DFT results

* layered hexagonal AlN co-doped with 16.7 cat% Ca and 16.7 cat% Zr, held flat, film constrained in plane to the (0001) net of the wurtzite phase, equibiaxial strain +1%, alloy modeled by one Al32Ca8Zr8N48 SQS: r2SCAN+rVV10 (remark: not checked against measurements) unit-cell edge length a 3.339 Å, unit-cell parameter c 4.618 Å
* polar Pca2₁ HfO2 with cation-site fractions of 3.12% Al and 3.12% P, relaxed lattice parameters and positions (zero stress), one Hf30AlPO64 SQS, no configurational averaging: r2SCAN meta-GGA (remark: not checked against measurements; a more distorted form of the stress-free polar phase is lower) unit-cell edge length a 5.265 Å, lattice constant b 5.023 Å, unit-cell parameter c 5.056 Å
* scandium-doped zinc blende ZnO, 12.5% of cation sites, with vacancy compensation on 6.25% of cation sites, relaxed lattice parameters and positions (zero stress), one Zn39Sc6O48 SQS, no configurational averaging: r2SCAN meta-GGA unit-cell edge length a 4.548 Å
* BaTiO3 in the perovskite structure with 3 La and 3 Al substituting for Ba and Ti, respectively, per 8 f.u., Cm (No. 8), single SQS cell at zero stress, a ≤ b ≤ c in the pseudocubic setting: DFT (PBEsol) (remark: not checked against measurements) unit-cell edge length a 3.896 Å, lattice parameter b 3.910 Å, c-axis length 3.910 Å, volume per formula unit 59.56 Å^3, ⟨B–X–B⟩ angle (B = octahedral cation, X = bridging anion) 175.7 °
* perovskite CaTiO3 with 1 Sr for Ca and 1 Zr for Ti in 8 formula units, one quasi-random cell, stress-free, space group P1, pseudocubic axes a ≤ b ≤ c: r2SCAN+rVV10 (remark: not checked against measurements) unit-cell edge length a 3.841 Å, lattice parameter b 3.850 Å, c-axis length 3.856 Å, volume per formula unit 57.02 Å^3
* magnesium and germanium co-doped GaN, rocksalt phase, at 4.17% and 4.17% of the cation sites, respectively, relaxed lattice parameters and positions (zero stress), one Ga44Mg2Ge2N48 SQS, no configurational averaging: r2SCAN+rVV10 (remark: not checked against measurements) unit-cell edge length a 4.212 Å
* ZB ZnO containing 8.33% manganese (cation basis), relaxed lattice parameters and positions (zero stress), one Zn44Mn4O48 SQS, no configurational averaging: r2SCAN meta-GGA (remark: not checked against measurements) unit-cell edge length a 4.567 Å
* FE-phase HfO2 (Pca21) with [La] = 12.5% of cation sites, compensating [V_O] = 3.12% of O sites and the dopants filling consecutive cation c-planes one by one, unstrained Hf28La4O62 supercell: r2SCAN meta-GGA (remark: not checked against measurements; the polar phase is strongly distorted) unit-cell edge length a 5.265 Å, lattice constant b 5.128 Å, unit-cell parameter c 5.133 Å
* Ruddlesden-Popper phase Sr4Ti3O10 with 2 Sn substituted for Ti in a cell of 2 formula units, most stable ordering found, fully relaxed to zero stress, space group P21/c, a ≤ b in the undistorted Ruddlesden-Popper cell: DFT (PBEsol) (remark: not checked against measurements; the Ruddlesden-Popper cell can't hold tilts that may lower it; functionals give different space groups) unit-cell edge length a 3.925 Å, lattice parameter b 3.925 Å, c-axis length 28.424 Å, volume per formula unit 218.91 Å^3, ⟨B–X–B⟩ angle (B = octahedral cation, X = bridging anion) 169.3 °, max(abs(α − 90°), abs(β − 90°), abs(γ − 90°)) 0.1 °
* rutile-type TiO2 with 1 Ga and 1 V substituted on the Ti sublattice per 16-formula-unit cell, stress-free Cm structure, most stable atomic arrangement found, ideal rutile cell setting (a ≤ b): r2SCAN+rVV10 (remark: not checked against measurements) unit-cell edge length a 4.583 Å, lattice parameter b 4.583 Å, c-axis length 2.948 Å, volume per formula unit 30.96 Å^3, max(abs(α − 90°), abs(β − 90°), abs(γ − 90°)) 0.3 °
* zinc blende ZnO with Mn on 33.3% of the cation sites, stress-free, one quasi-random Zn32Mn16O48 cell: DFT (PBEsol) (remark: not checked against measurements; an electronic state is unsure) unit-cell edge length a 4.597 Å
* polar orthorhombic (Pca21) ZrO2 with V on 6.25% of the cation sites and N on 3.12% of the anion sites, relaxed lattice parameters and positions (zero stress), one Zr30V2O62N2 SQS, no configurational averaging: r2SCAN meta-GGA (remark: not checked against measurements) unit-cell edge length a 5.308 Å, lattice constant b 5.055 Å, unit-cell parameter c 5.088 Å
* magnesium and tungsten co-doped GaN, rocksalt phase, at 6.25% and 2.08% of the cation sites, respectively, relaxed lattice parameters and positions (zero stress), one Ga44Mg3WN48 SQS, no configurational averaging: r2SCAN meta-GGA (remark: not checked against measurements) unit-cell edge length a 4.232 Å
* zinc blende Al0.67Sc0.33N with Si on 8.33% of the cation sites and C on 8.33% of the anion sites, stress-free, one quasi-random Al28Sc16Si4C4N44 cell: DFT (PBEsol) (remark: not checked against measurements) unit-cell edge length a 4.530 Å
* NiGe (Pnma, No. 62), MnP structure, setting with c > a > b: DFT (PBEsol) lattice parameter along the a axis 5.313 Å, lattice parameter b 3.452 Å, c-axis length 5.728 Å [lab value: a = 5.4, b = 3.45, c = 5.85 Å (powder, X-ray diffraction, on the paper's own axes)]
* rock salt Al0.67Sc0.33N with Ti on 8.33% of the cation sites and C on 8.33% of the anion sites, stress-free, one quasi-random Al28Sc16Ti4C4N44 cell: DFT (PBEsol) (remark: not checked against measurements) unit-cell edge length a 4.238 Å